Ba2YInSe5 (Cmc21): theory against experiment

Volume. In the lab it is 29.37 Å³/atom (153 K, diffraction). Calculations give 31.07 Å³/atom with PET-OMat-S (machine-learned potential), 32.4 Å³/atom with RPBE, 31.73 Å³/atom with LAK, 30.77 Å³/atom with DFT (PBE), 28.91 Å³/atom with revPBE+D3, 28.87 Å³/atom with DFT (PBEsol), 32.98 Å³/atom with vdW-DF2, 27.85 Å³/atom with DFT-LDA, 30.36 Å³/atom with HSE06 hybrid DFT, 31.12 Å³/atom with MACE-MPA-0 (machine-learned potential), 30.42 Å³/atom with r2SCAN meta-GGA, 29.12 Å³/atom with HSEsol, 30.71 Å³/atom with rVV10 and 30.24 Å³/atom with r2SCAN0.

Band gap. Measurements give 2.31 eV (powder, diffuse reflectance). Calculations give 2.52 eV with GW (G0W0 from r2SCAN), 1.92 eV with HSE06 with spin-orbit coupling, on the r2SCAN+rVV10 structure, 1.01 eV with DFT-LDA, 2.04 eV with HSE06 hybrid DFT, 2.70 eV with PBE0@PBE, 1.18 eV with DFT (PBE), 2.39 eV with B3LYP, 1.19 eV with revPBE+D3, 2.52 eV with G0W0 from r2SCAN, on the r2SCAN+rVV10 structure, 2.25 eV with G0W0 from PBE, on the r2SCAN+rVV10 structure, 3.06 eV with r2SCAN0, 1.06 eV with DFT (PBEsol), 1.62 eV with r2SCAN meta-GGA and 2.76 eV with PBE0.